Simulation summary

Q: What does HSE06@PBE give for GaBNP [P-6m2, no. 187] ((0001) in-plane biaxial strain of +2.4%)?
A: The computed minimum direct energy gap is 0.888 eV.

Task: estimate the HSE03 result for ZnMg2O3 [P-3m1, no. 164] ((0001) in-plane biaxial strain of +3%).
Answer: computed minimum direct energy gap 4.460 eV

Q: What does HSE06@PBE give for Rb2TeCl3Br3 [R3m] (+1.5% uniaxial strain along [11-20])?
A: The computed minimum direct energy gap is 3.169 eV.

Task: estimate the PBEsol result for Zr2PbBaO6 [P4/mmm, no. 123] (uniaxial strain ∥ [001]: +1.6%, transverse dimensions constant).
Answer: computed minimum direct energy gap 3.325 eV

Task: estimate the HSE06@PBE result for ordered MoSe1.5Te0.5 [P3m1, no. 156].
Answer: computed minimum direct energy gap 1.621 eV
In experiments on MoSe1.5Te0.5 (alloy, P63/mmc), the optical gap is 1.42 eV (1 layer, photoluminescence peak).

Task: estimate the AM05 result for hawleyite (CdS).
Answer: computed minimum direct energy gap 1.125 eV
When CdS (F-43m) is measured, the band gap is 2.42 eV (sphalerite, 298 K).

Task: estimate the HSE06@PBE result for ordered Ge1.5Si1.5N4 [Pm, no. 6] (+0.75% [100] uniaxial strain).
Answer: computed minimum direct energy gap 4.881 eV

Q: What does GW (G₀W₀@PBEsol) give for SnHfO4 [Cmmm, no. 65]?
A: The computed minimum direct energy gap is 3.727 eV.

Task: estimate the GW (G₀W₀@PBE) result for GaAl2P3 [I-4m2].
Answer: computed minimum direct energy gap 2.603 eV

Task: estimate the TPSS result for Ba3WS6 [Fm-3m] (at 4.5 GPa) (remark: doubtful: the gap is so narrow that the bands may be crossed or inverted).
Answer: computed minimum direct energy gap 0.126 eV

Task: estimate the PW91 result for 2H-SiC [P6_3mc, no. 186] (starting from the wurtzite structure).
Answer: computed minimum direct energy gap 3.991 eV
When SiC (3C, F-43m) is measured, the smallest direct gap is 6.0 eV (298 K).

Task: estimate the rev-vdW-DF2 result for H2SeO3 [P1, no. 1] (at 6 gigapascals).
Answer: computed minimum direct energy gap 4.297 eV

Q: What does PBE0 give for 3R-InCuO2 ((0001) in-plane biaxial strain of +1.5%)?
A: The computed minimum direct energy gap is 3.094 eV.

Task: estimate the HSE06@PBE result for Pb3SeTe2 [P-6m2] (on the lattice of Ca3SeTe2).
Answer: computed minimum direct energy gap 0.612 eV

Q: What does LDA (VWN) give for ZnCdMgO3 [P3m1, no. 156]?
A: The computed minimum direct energy gap is 1.088 eV.

Q: What does HSE06@PBE give for ordered Sn0.75Si0.25O2 [P2, no. 3]?
A: The computed minimum direct energy gap is 3.486 eV.

Q: What does HSEsol give for ZrSi3O8 [Cmmm, no. 65] (lattice parameters set to GeSi3O8 values)?
A: The computed minimum direct energy gap is 4.970 eV.

Q: What does r²SCAN give for NbLuO4 [P2_1, no. 4]?
A: The computed minimum direct energy gap is 3.293 eV.

Task: estimate the PBE result for ordered Ga0.5Al0.5P0.25As0.75 [Cm, no. 8].
Answer: computed minimum direct energy gap 1.072 eV

Q: What does PBEsol give for HfSnW2N4O4 [Cm]?
A: The computed minimum direct energy gap is 1.704 eV.

Task: estimate the GW (G₀W₀@PBEsol) result for AlGa4InP6 [R3, no. 146] ((0001) in-plane biaxial strain of +2%).
Answer: computed minimum direct energy gap 1.687 eV

Q: What does HSE06@PBE give for hexagonal Ge2Sb2Te5 (under biaxial strain of -2.4% in the (0001) plane, other dimensions fixed)?
A: The computed minimum direct energy gap is 0.458 eV.
As measured, unstrained Ge2Sb2Te5 (hexagonal, P-3m1) has an optical gap of 0.5 eV.

Task: estimate the PBEsol0 result for Ti2PbBaO6 [P4/mmm, no. 123].
Answer: computed minimum direct energy gap 3.877 eV

Q: What does HSE06@PBE give for Nb2O5 [Pmmn]?
A: The computed minimum direct energy gap is 4.830 eV.
Measurements on Nb2O5 (orthorhombic T-phase, Pbam) find a band gap of 3.42 eV (powder, UV-vis spectroscopy).

Task: estimate the PBE result for ordered Mo0.5W0.5O3 [P4mm, no. 99] ((110) in-plane biaxial strain of -1.2%) (remark: doubtful: the cells may differ in a second way, such as a distortion that only some of them made, so their differences needn't come from the stated change).
Answer: computed minimum direct energy gap 0.342 eV

Task: estimate the PBE result for ordered Zr0.25Ti0.75O2 [P-4m2, no. 115] (at 8 gigapascals).
Answer: computed minimum direct energy gap 2.244 eV

Q: What does r²SCAN give for TaBiSr2O6 [Amm2, no. 38] (at 1.5 gigapascals)?
A: The computed minimum direct energy gap is 1.904 eV.

Task: estimate the HSE06@PBE result for ordered GaTe0.25Se0.25S0.5 [Pm, no. 6].
Answer: computed minimum direct energy gap 2.139 eV

Q: What does HSE06 give for ordered Ga0.5Al0.125In0.375Sb [R3m, no. 160]?
A: The computed minimum direct energy gap is 0.560 eV.

Task: estimate the HSE06 result for Zn6K2O7 [P4_2/mnm, no. 136] (remark: doubtful: the cells may differ in a second way, such as a distortion that only some of them made, so their differences needn't come from the stated change).
Answer: computed minimum direct energy gap 2.525 eV

Q: What does PBE0@PBE give for ordered Na0.25Li0.75Ta0.5Nb0.5O3 [Cm, no. 8] ((001) in-plane biaxial strain of +3%)?
A: The computed minimum direct energy gap is 6.310 eV.

Task: estimate the revTPSS result for ordered AgTa0.5Nb0.5O3 [R3, no. 146] ((0001) in-plane biaxial strain of +1.5%).
Answer: computed minimum direct energy gap 1.924 eV